Computed values

Q: What does PBE+D3(BJ) give for ScSb3Se4Te2 in R3m (+2% uniaxial strain along [0001])?
A: The c is 58.48 Å, the ρ is 5.939 g/cm3, the avg. NN distance r$_{NN}$ is 2.851 Å, the minimum distance from Sc to its nearest neighbors is 2.667 Å and the maximum distance from Sc to its first-shell neighbors is 2.844 Å.

Task: estimate the rVV10 result for Ge$_2$SbScTe$_5$ in P3m1 (biaxial ε$_∥$ = +2.4%, (0001) plane).
Answer: elastic strain energy 7.678 meV atom⁻¹ and mean in-plane stress σ$_∥$ (positive = tensile) 1.756 GPa

Task: estimate the HSE06@PBE result for CaCsClI$_2$ in P4/mmm.
Answer: calculated direct gap E$_g$,dir 5.237 eV

Task: estimate the WC result for hcp tin (under 1.5 GPa) (remark: doubtful).
Answer: mean carrier speed at the Fermi energy 13.00 10⁵ m/s

Task: estimate the PET-OMAD-S (machine-learned potential) result for CsKI2 in R-3m (at 2 GPa).
Answer: bulk modulus B$_0$ 20 GPa

Task: estimate the DFT-LDA result for selenium (Se) in P3$_1$21 (+3% biaxial (0001) strain at constant perpendicular cell length).
Answer: calculated direct gap E$_g$,dir 0.396 eV
Experiment gives unstrained Se (P3221) a smallest direct gap of 1.95 eV (at an unstated temperature).

Task: estimate the DFT (PBEsol) result for rhombohedral dichromium trisulfide in R-3.
Answer: largest local magnetic moment (spin contribution) 2.517 μ_B
Experimentally, it has an ordered moment of 1.82 μB (β, for Cr, 4.2 K, Cr III site).

Q: What does DFT (PBEsol) give for zirconium orthosilicate (ZrSiO$_4$) in P2?
A: The m$_e$* is 1.92 mₑ.